Computed values

According to M06-2X, wadsleyite (Mg2SiO4) (Imma) has a computed band gap of 9.93 eV. When Mg2SiO4 (forsterite, Pnma) is measured, the band gap is 8.8 eV (298 K, approximate value).
According to HSE06 hybrid DFT, Ni1 Ti2 W3 (C2) has a computed band gap of 0.00 eV.
According to r2SCAN meta-GGA, CO2 (Pbcn) (at 1.5 GPa) has a computed band gap of 7.29 eV.
At the DFT-LDA level, HfTe (P4/nmm) (+3.6% biaxial strain in the (001) plane, other dimensions held) shows a computed band gap of 0.00 eV.
At the HSE06 hybrid DFT level, Ba3 Se4 Zn1 (R-3c) (+1.6% uniaxial strain along [0001]) shows a computed band gap of 2.69 eV.
According to HSE06 hybrid DFT, Hg2 K2 S1 Se1 Te1 (Cm) has a computed band gap of 1.35 eV.
According to HSE06+D3(BJ), At1 Br2 I1 (Cmc2_1) (at 2 GPa) has a computed band gap of 0.97 eV.
At the HSE06 hybrid DFT level, CdSiO3 (R-3) (on the lattice of ZnSiO3) shows a computed band gap of 5.48 eV. As measured, unstrained CdSiO3 (P21/c) has a band gap of 5.1 eV (powder, 10 K, synchrotron UV-VUV luminescence excitation edge).
At the SCAN+rVV10 level, Sr3Mn2O5 (Immm) shows a computed band gap of 0.00 eV.
At the BEEF-vdW level, ordered KTa0.5Nb0.5O3 (Fm-3m) shows a computed band gap of 1.83 eV. As measured, KTa0.5Nb0.5O3 (alloy) has a band gap of 3.6 eV.
According to AM05, Ga2 Sr1 Te4 (Cccm) has a computed band gap of 0.41 eV. When Ga2 Sr1 Te4 (I4/mcm) is measured, the band gap is 0.93 eV (powder, 295 K, diffuse reflectance).
According to HISS, RbCl2 (I4/mmm) has a computed band gap of 5.19 eV.